Within PET-OMAD-S (machine-learned potential), Rb$_2$NaP [P6$_3$/mmc] ((0001)-plane biaxial strain: -0.75%) is found to have a mean atomic volume of 33 A^3/atom. V$_5$Al [Cmmm] (P = 15 GPa) was studied in DFT-PBEsol, where its computed bandgap energy equals 0.0 eV. In experiments on CsPbCl3 (Pm-3m), the volume is 35.22 Å³/atom (diffraction). Within SevenNet-0 (machine-learned potential), cubic CsPbCl$_3$ is found to have a mean atomic volume of 38 A^3/atom. rock-salt SnSb [Fm-3m] was studied in RPA@r2SCAN (remark: doubtful: it includes the strain energy of another functional's geometry), where its formation energy equals 0.0 eV atom⁻¹. Within hybrid DFT (HSE06), ordered CaSe$_{0.5}$Te$_{0.5}$ [P-6m2] is found to have a computed lowest direct bandgap of 3.253 eV. MoRhAl [I4mm] was studied in DFT (LDA), where its formation energy equals -0.5 eV atom⁻¹. MoSiGe [P3212] was studied in PET-OMat-S (machine-learned potential), where its G$_{VRH}$ equals 110.2 GPa, its VRH Young's modulus equals 273.1 GPa, its c$_{11}$ equals 309.8 GPa, its c$_{12}$ equals 65.10 GPa, its c$_{13}$ equals 128.2 GPa and its c$_{33}$ equals 322.0 GPa. Within DFT-PBEsol, AgZr$_3$ [I4/mmm] (using the MgZr$_3$ cell parameters) is found to have a computed bandgap energy of 0.0 eV. hcp Al [P63/mmc] (+1.2% shear strain between [1-100] and [0001]) was studied in hybrid DFT (HSE06), where its lowest zone-centre optic mode frequency (negative when imaginary) equals 142.0 cm^-1. PdSeO$_4$ [C2/c] (+3.6% uniaxial strain parallel to [100]) was studied in SevenNet-l3i5 (machine-learned potential), where its mean atomic volume equals 17 A^3/atom. HfCu [P4/nmm] was studied in DFT (LDA) (remark: doubtful: it includes the strain energy of another functional's geometry), where its formation energy equals -0.2 eV atom⁻¹. CsRbK$_2$Se$_2$ [P4mm] was studied in DFT (LDA), where its orientationally averaged electronic relative permittivity ε$_r$,∞ equals 3.906, its zero-frequency electronic refractive index (directional average) equals 1.976, its birefringence Δn (n$_e$ − n$_o$) equals 0.037 and its lowest zone-centre optic mode frequency (negative when imaginary) equals 48.06 cm^-1. Within DFT-PBEsol, GaAlPN [Pmm2] is found to have a mean atomic volume of 15 A^3/atom. Ca$_2$InGaAs$_2$ [P4mm] (P = 3 GPa) was studied in HISS, where its lowest zone-centre optic mode frequency (negative when imaginary) equals 54.29 cm^-1. Within DFT (LDA), RuPtGa$_2$ [Fm-3m] is found to have a mean density of states in a window of roughly ±0.2 eV centred on E$_F$ of 0.396 states/eV per atom. YNi$_2$GeP [I4mm] was studied in DFT (LDA) (remark: without LO-TO splitting), where its highest optical phonon frequency at Γ equals 356 cm^-1. In the lab, unstrained GaSe0.75S0.25 (alloy, P-6m2) shows a highest zone-centre phonon of 324.9 cm⁻¹ (300 K, Raman scattering). ordered GaSe$_{0.75}$S$_{0.25}$ [P6$_3$mc] ((0001)-plane biaxial strain: +1.2%) was studied in r2SCAN+D3(BJ) (remark: without LO-TO splitting), where its highest optical phonon frequency at Γ equals 326 cm^-1. Within DFT-PBEsol, NbSbP2O10 [P4mm] (remark: doubtful) is found to have a hole effective mass (harmonic mean over directions) of 2.018 mₑ. TiRhAl$_6$ [P4/mmm] was studied in HISS, where its mean atomic volume equals 15 A^3/atom. Within DFT-PBEsol, CaInGe [P6$_3$/mmc] is found to have a crystal density of 5.433 g/cm³, an average nearest-neighbor distance ⟨d$_{NN}$⟩ of 2.977 Å, a unit-cell parameter a of 4.890 Å, a lattice parameter c of 6.717 Å and an average distance from the In site to its 3 nearest neighbors of 2.823 Å. ordered Sn$_{0.125}$Ge$_{0.625}$Si$_{0.25}$ [Cmm2] was studied in DFT (LDA), where its formation energy equals 0.1 eV atom⁻¹. half-Heusler TiCoAs was studied in TASK, where its m$_e$* equals 2.56 mₑ. Within LAK, InSi$_5$ [P4/mmm] is found to have a computed bandgap energy of 0.0 eV. HfNb$_5$ [C2/m] was studied in PET-MAD-S 1.6 (machine-learned potential), where its lowest zone-centre optic mode frequency (negative when imaginary) equals 100.6 cm^-1.